First-principles data

Calculations on face-centered cubic Rn (initial space group R-3m) with HSE06+D3 yield a theoretical smallest direct gap of 6.067 eV, a Hill shear modulus of 0.94 GPa, a Young's modulus E in the Hill approximation of 2.39 GPa, a c11 of 2.42 GPa, a c12 of 1.37 GPa and a c44 of 1.40 GPa.
With r2SCAN+D3(BJ), we obtain for CO₂ in No. 136 a theoretical smallest direct gap of 7.740 eV.
With HSE06, we obtain for Al2Se3S2 in Cm a theoretical smallest direct gap of 2.986 eV and a directionally averaged hole effective mass (harmonic mean) of 1.115 m0.
Calculations on BaCd2P2 in P-3m1 (+3% biaxial strain in the (11-20) plane, other dimensions held) with r2SCAN yield a theoretical smallest direct gap of 0.913 eV. In experiments on unstrained BaCd2P2 (P-3m1), the band gap is 1.46 eV (powder, photoluminescence).
With rVV10, we obtain for C₆H₈N₂O₂ in No. 14 (ε_biax = -1% in the (010) plane) a theoretical smallest direct gap of 2.152 eV.
Calculations on beta-GaSe in P63/mmc (+2% uniaxial strain along [11-20]) with HSE06+D3 yield a theoretical smallest direct gap of 1.738 eV, a strain energy of 3.103 meV atom⁻¹ and a uniaxial tensile stress (negative in compression) of 1.749 GPa. In experiments on unstrained GaSe (P63/mmc), the smallest direct gap is 1.97 eV (powder, diffuse reflectance).
Calculations on Ca₂S₄Si in No. 11 (using the Sr₂SiS₄ cell parameters) with HSE06 yield a theoretical smallest direct gap of 3.968 eV.
With AM05, we obtain for La₃Cu₃Bi₄ intermetallic in No. 220 a theoretical smallest direct gap of 0.361 eV.
With r2SCAN, we obtain for Hg3Mg3SSe5 in P3m1 a theoretical smallest direct gap of 0.340 eV.
With GW (G₀W₀@r2SCAN), we obtain for InGaAlSb₃ (indium gallium aluminum antimonide) in No. 8 (remark: doubtful: the k-mesh, or the interpolation on it, may be too coarse) a theoretical smallest direct gap of 1.148 eV.
With SOGGA, we obtain for HfS₆Se₂Sn₃ in No. 156 a theoretical smallest direct gap of 0.898 eV.
With r2SCAN, we obtain for STeY in No. 8 a theoretical smallest direct gap of 1.452 eV.
With HSEsol, we obtain for Sc2Sb2Se3Te3 in Pm (at 2 GPa) a theoretical smallest direct gap of 0.648 eV.
With rSCAN, we obtain for InY₂Al₄N₇ (indium yttrium aluminum nitride) in No. 160 a theoretical smallest direct gap of 1.847 eV.
Calculations on ordered Ge₂ZnO₂Br₁.₅Cl₀.₅ in No. 1 (pressurized to 2 GPa) with HSE06 yield a theoretical smallest direct gap of 3.227 eV.
Calculations on ordered Mg₀.₄Cd₀.₄Zn₀.₂S in No. 8 with HSE06 yield a theoretical smallest direct gap of 3.160 eV.
With PBEsol, we obtain for Sr3Ga3Ge2TaO14 in P321 (+1% biaxial strain in the (0001) plane) a theoretical smallest direct gap of 3.564 eV.
With GW (G₀W₀@r2SCAN), we obtain for S₂Sb in No. 12 (ε_biax = +3% in the (001) plane) a theoretical smallest direct gap of 1.635 eV.
With HSE06, we obtain for Na5LiSbAs in R3m a theoretical smallest direct gap of 0.629 eV.
Calculations on BaPd2O4 in P21/m with N12-SX yield a theoretical smallest direct gap of 2.436 eV.
With HSE06, we obtain for HfLi₂S₂Se in No. 12 a theoretical smallest direct gap of 2.033 eV.
With PBEsol, we obtain for Pt₂S₃Se₃Ti in No. 146 (using the TiSn₂S₃Se₃ cell parameters) a theoretical smallest direct gap of 0.919 eV.
Calculations on ZrSe₃ (zirconium selenide) in No. 63 (ε_biax = -3% in the (010) plane) with MGGAC yield a theoretical smallest direct gap of 0.740 eV.
Calculations on B3P2As in Pmm2 (at 16 GPa) with vdW-DF3-opt1 yield a theoretical smallest direct gap of 1.120 eV.